DFT results

DFT-PBEsol predicts that Sc₃GaO₆ (R3, no. 146) (-1.5% biaxial strain in the (11-20) plane) (remark: doubtful) has an average electron effective mass of 1.77 m0. r²SCAN+D4 gives Ga₃Al₂As₅ (R3m, no. 160) an average electron effective mass of 0.09 m0. DFT (LDA) gives LaLuY₂O₆ (Pm, no. 6) an average electron effective mass of 1.14 m0. DFT-PBE gives Sn₃GeSi₂N₈ (Pm, no. 6) (+0.5% biaxial strain in the (100) plane) an average electron effective mass of 0.22 m0. DFT-PBEsol gives MgSc₂S₄ thiospinel an average electron effective mass of 0.51 m0. DFT-PBEsol gives Al3AsSb2 (I-4m2) an average electron effective mass of 0.13 m0. GFN1-xTB (tight binding) gives AlB₅N₆ (Amm2, no. 38) (at 2 GPa) an average electron effective mass of 1.21 m0. DFT-PBE gives InGaAlN₃ (P3m1, no. 156) an average electron effective mass of 0.15 m0. DFT-PBEsol gives CuInS₂ (P6₃/mmc, no. 194) (remark: doubtful) an average electron effective mass of 0.33 m0. Measurements on CuInS2 (I-42d) find an electron mass of 0.16 m_e. DFT-PBE gives theta-Al₂O₃ an average electron effective mass of 0.37 m0. DFT-PBEsol predicts that Ta3NbO10 (Pm) (-3.6% biaxial strain in the (001) plane) (remark: doubtful) has an average electron effective mass of 0.82 m0. DFT-PBEsol gives a two-dimensional structure of SnS₂ (+1.5% biaxial strain in its plane) an average electron effective mass of 0.38 m0. rev-vdW-DF2 predicts that BaSrTi₂O₆ (P4/mmm, no. 123) has an average electron effective mass of 0.58 m0. DFT-PBEsol gives ScAgTi2O6 (I-42m) (remark: doubtful) an average electron effective mass of 1.45 m0. GLLB-SC predicts that TaVO₅ (P2₁/m, no. 11) (-3% uniaxial strain along [100]) (remark: doubtful: the result may have an error that comes from the set-up or the analysis) has an average electron effective mass of 3.06 m0. DFT-PBEsol gives ScAgSn2O6 (I-42m) an average electron effective mass of 0.30 m0. WC gives NaLi₇O₄ (Cm, no. 8) an average electron effective mass of 0.65 m0. DFT-PBE gives BaCaSn2O6 (P4/mmm) (on the lattice of SrCaSn2O6) an average electron effective mass of 0.19 m0. DFT-r2SCAN gives YScAlN₃ (Imm2, no. 44) (+3.6% biaxial strain in the (001) plane, other dimensions held) (remark: doubtful) an average electron effective mass of 0.36 m0. DFT (LDA) predicts that GeSi₂O₆ (C222, no. 21) (+0.5% uniaxial strain along [001]) has an average electron effective mass of 0.54 m0. DFT-PBEsol predicts that LiAgClBr (P4/mmm, no. 123) has an average electron effective mass of 0.27 m0. DFT (LDA) predicts that GeSi₁₁ (Cm, no. 8) (remark: doubtful) has an average electron effective mass of 0.26 m0. GLLB-SC gives Ge₃Si₃N₈ (C2, no. 5) (-1.2% uniaxial strain along [001]) an average electron effective mass of 0.37 m0. r²SCAN+rVV10 predicts that brannerite-type CdV₂O₆ (C2/m, no. 12) (+3% biaxial strain in the (010) plane) has an average electron effective mass of 1.65 m0. DFT-r2SCAN gives Mg₃HgS₂Se₂ (Cm, no. 8) an average electron effective mass of 0.19 m0. PW91 gives ZnHgSSe (R3m, no. 160) an average electron effective mass of 0.04 m0. DFT (LDA) predicts that ZrS₂ (P3̄m1, no. 164) (-1.5% biaxial strain in the (0001) plane, other dimensions held) has an average electron effective mass of 0.45 m0. DFT (LDA) gives Lu3InGaN5 (R3m) an average electron effective mass of 0.38 m0. LAK gives AlGa₂N₃ (Fmm2, no. 42) an average electron effective mass of 0.23 m0. DFT-PBE gives Hf₂Si₃C₅ (R3m, no. 160) an average electron effective mass of 0.74 m0. DFT-PBE gives Mg₃SSeTe (P3m1, no. 156) (-1% uniaxial strain along [11-20]) an average electron effective mass of 0.21 m0. DFT-PBEsol gives Hf₅SiN₈ (R3̄m, no. 166) an average electron effective mass of 0.33 m0.